First-principles data

DFT-PBEsol run on ScYAl2N4 (scandium yttrium aluminum nitride) (#10) finished: density = 4.802 g/cm³, mean distance to the nearest neighbour = 2.141 Å, lattice constant a = 5.322 Å, lattice constant b = 3.117 Å, lattice constant c = 5.398 Å, β of the conventional cell = 109.7 °
DFT-r2SCAN run on Hg4SeSTe2 (#123) finished: density = 9.529 g/cm³, mean distance to the nearest neighbour = 2.928 Å, lattice constant a = 5.897 Å, lattice constant c = 5.855 Å, mean distance from the Hg site to its 6 nearest neighbours = 2.942 Å
rev-vdW-DF2 run on SrSnS3 (strontium tin sulfide) (#160) finished: density = 4.166 g/cm³, mean distance to the nearest neighbour = 2.762 Å, lattice constant a = 4.055 Å, lattice constant c = 25.41 Å, mean distance from the Sn site to its 6 nearest neighbours = 2.758 Å
DFT-PBEsol run on Pt3ISn2N (#160) finished: density = 11.13 g/cm³, mean distance to the nearest neighbour = 2.230 Å, lattice constant a = 6.302 Å, lattice constant c = 12.54 Å, mean distance from the Pt site to its first shell of neighbours = 2.016 Å
DFT-PBE run on clausthalite (lead selenide) finished: density = 7.942 g/cm³, mean distance to the nearest neighbour = 3.104 Å, lattice constant a = 6.209 Å, mean distance from the Pb site to its 6 nearest neighbours = 3.104 Å [observed: density = 8.3 g/cm³ (rock salt, 300 K), a = 6.12 Å (cubic, 298 K)]
DFT-r2SCAN run on Rh2CoPtAl4 (Cmmm) finished: density = 8.978 g/cm³, mean distance to the nearest neighbour = 2.541 Å, lattice constant a = 5.923 Å, lattice constant b = 11.84 Å, lattice constant c = 2.995 Å, mean distance from the Rh site to its 14 nearest neighbours = 2.752 Å
DFT-PBE run on Pb3Ge2Sn (#156) finished: density = 6.883 g/cm³, mean distance to the nearest neighbour = 2.811 Å, lattice constant a = 4.603 Å, lattice constant c = 11.64 Å, mean distance from the Pb site to its 4 nearest neighbours = 2.908 Å
DFT-PBE run on ScBN2 (#156) finished: density = 3.372 g/cm³, mean distance to the nearest neighbour = 1.698 Å, lattice constant a = 3.089 Å, lattice constant c = 4.992 Å, mean distance from the B site to its 4 nearest neighbours = 1.760 Å
rVV10 run on WVS3Se (#156) finished: density = 5.984 g/cm³, mean distance to the nearest neighbour = 2.433 Å, lattice constant a = 3.249 Å, lattice constant c = 24.88 Å, mean distance from the V site to its 6 nearest neighbours = 2.416 Å
DFT-PBE run on LiSi2C4 (#38) finished: density = 2.117 g/cm³, mean distance to the nearest neighbour = 1.690 Å, lattice constant a = 3.884 Å, lattice constant b = 4.993 Å, lattice constant c = 8.991 Å, mean distance from the Si site to its 4 nearest neighbours = 2.150 Å
DFT-PBE run on CdCuAl4O8 (cadmium copper aluminum oxide) (#216) finished: density = 4.722 g/cm³, mean distance to the nearest neighbour = 1.956 Å, lattice constant a = 8.337 Å, mean distance from the Cu site to its 4 nearest neighbours = 2.027 Å
DFT-PBEsol run on HgCd3Zn3Se7 (mercury cadmium zinc selenide) (#160) finished: density = 5.959 g/cm³, mean distance to the nearest neighbour = 2.508 Å, lattice constant a = 4.157 Å, lattice constant c = 71.89 Å, mean distance from the Hg site to its 4 nearest neighbours = 2.616 Å
DFT-PBEsol run on Zn2CrGe2 (Imm2) finished: density = 6.762 g/cm³, mean distance to the nearest neighbour = 2.431 Å, lattice constant a = 4.071 Å, lattice constant b = 5.537 Å, lattice constant c = 7.148 Å, mean distance from the Zn site to its 8 nearest neighbours = 2.612 Å
DFT-PBEsol run on ordered MgSe0.75Te0.25 (#156) finished: density = 3.447 g/cm³, mean distance to the nearest neighbour = 2.595 Å, lattice constant a = 4.304 Å, lattice constant c = 13.87 Å, mean distance from the Mg site to its 4 nearest neighbours = 2.627 Å
DFT-r2SCAN run on cubic K3Bi (Fm-3m) finished: density = 3.398 g/cm³, mean distance to the nearest neighbour = 3.727 Å, lattice constant a = 8.608 Å, mean distance from the K site to its 8 nearest neighbours = 3.727 Å [observed: a = 8.805 Å (powder X-ray diffraction); K3Bi (hexagonal, P63/mmc): density = 2.98 g/cm³ (calculated (X-ray) density)]
DFT-PBE run on CdMg4STe4 (#44) finished: density = 3.874 g/cm³, mean distance to the nearest neighbour = 2.685 Å, lattice constant a = 4.510 Å, lattice constant b = 22.60 Å, lattice constant c = 6.327 Å, mean distance from the Mg site to its 4 nearest neighbours = 2.763 Å
DFT-PBEsol run on PtPd3GeSi3 (#6) finished: density = 9.315 g/cm³, mean distance to the nearest neighbour = 2.440 Å, lattice constant a = 5.591 Å, lattice constant b = 3.527 Å, lattice constant c = 6.069 Å, β of the conventional cell = 90.17 °
DFT-PBE run on Ce2TaPO8 (#8) finished: density = 6.890 g/cm³, mean distance to the nearest neighbour = 1.903 Å, lattice constant a = 14.37 Å, lattice constant b = 3.922 Å, lattice constant c = 5.318 Å, β of the conventional cell = 93.89 °
rev-vdW-DF2 run on SnWS4 (tin tungsten sulfide) (#10) finished: density = 5.661 g/cm³, mean distance to the nearest neighbour = 2.446 Å, lattice constant a = 5.556 Å, lattice constant b = 3.457 Å, lattice constant c = 6.587 Å, β of the conventional cell = 92.72 °
DFT-PBEsol run on Sr2HfNbO6 (strontium hafnium niobium oxide) (#123) finished: density = 6.729 g/cm³, mean distance to the nearest neighbour = 2.190 Å, lattice constant a = 4.056 Å, lattice constant c = 8.138 Å, mean distance from the Nb site to its 6 nearest neighbours = 2.022 Å
DFT-PBE run on Sr4ScNbO8 (strontium scandium niobium oxide) (#12) finished: density = 4.880 g/cm³, mean distance to the nearest neighbour = 2.146 Å, lattice constant a = 13.40 Å, lattice constant b = 4.047 Å, lattice constant c = 8.118 Å, β of the conventional cell = 107.7 °
DFT-PBE run on BaHfAu4Al4 (P4mm) finished: density = 9.756 g/cm³, mean distance to the nearest neighbour = 2.683 Å, lattice constant a = 4.397 Å, lattice constant c = 10.67 Å, mean distance from the Hf site to its 16 nearest neighbours = 3.311 Å
DFT-PBEsol run on Zr2CO (R-3m) finished: density = 7.087 g/cm³, mean distance to the nearest neighbour = 2.284 Å, lattice constant a = 3.257 Å, mean distance from the Zr site to its 6 nearest neighbours = 2.311 Å
DFT-r2SCAN run on intermetallic MgCu4Sn (#216), -1% [110] uniaxial strain finished: density = 7.756 g/cm³, mean distance to the nearest neighbour = 2.593 Å, shortest distance from Sn to its first shell of neighbours = 2.879 Å, longest distance from Sn to its first shell of neighbours = 3.030 Å, mean transverse strain = 0.261 %
PBE+D3(BJ) run on AlGa3B4N4P4 (#187) finished: density = 3.250 g/cm³, mean distance to the nearest neighbour = 1.834 Å, lattice constant a = 6.377 Å, lattice constant c = 6.663 Å, mean distance from the P site to its 3 nearest neighbours = 1.841 Å
DFT-PBE run on SnC (P63mc) finished: density = 6.606 g/cm³, mean distance to the nearest neighbour = 2.200 Å, lattice constant a = 3.594 Å, lattice constant c = 11.75 Å, mean distance from the Sn site to its 4 nearest neighbours = 2.202 Å
DFT-PBE run on Y2GeHfO7 (#8) finished: density = 5.277 g/cm³, mean distance to the nearest neighbour = 1.926 Å, lattice constant a = 6.925 Å, lattice constant b = 9.407 Å, lattice constant c = 5.336 Å, β of the conventional cell = 101.6 °
DFT-PBEsol run on RuS2 (Pnnm) finished: density = 6.103 g/cm³, mean distance to the nearest neighbour = 2.266 Å, lattice constant a = 4.508 Å, lattice constant b = 5.600 Å, lattice constant c = 3.561 Å, mean distance from the S site to its 4 nearest neighbours = 2.306 Å [observed: RuS2 (pyrite, Pa-3): density = 6.23 g/cm³]
DFT (LDA) run on Cr3MoO12 (chromium molybdenum oxide) (#65) finished: density = 3.906 g/cm³, mean distance to the nearest neighbour = 1.769 Å, lattice constant a = 7.207 Å, lattice constant b = 14.45 Å, lattice constant c = 3.625 Å, mean distance from the Cr site to its 6 nearest neighbours = 1.794 Å
DFT-PBE run on WNbC2 (tungsten niobium carbide) (#166) finished: density = 11.54 g/cm³, mean distance to the nearest neighbour = 2.202 Å, lattice constant a = 3.130 Å, lattice constant c = 15.30 Å, mean distance from the W site to its 6 nearest neighbours = 2.192 Å
DFT-PBEsol run on B3NAsSb (#156) finished: density = 5.337 g/cm³, mean distance to the nearest neighbour = 1.871 Å, lattice constant a = 3.297 Å, lattice constant c = 8.036 Å, mean distance from the N site to its 4 nearest neighbours = 1.852 Å
DFT-PBE run on intermetallic PdAgCoIn (#156) finished: density = 9.687 g/cm³, lattice constant a = 2.976 Å, mean distance from the Co site to its 12 nearest neighbours = 2.841 Å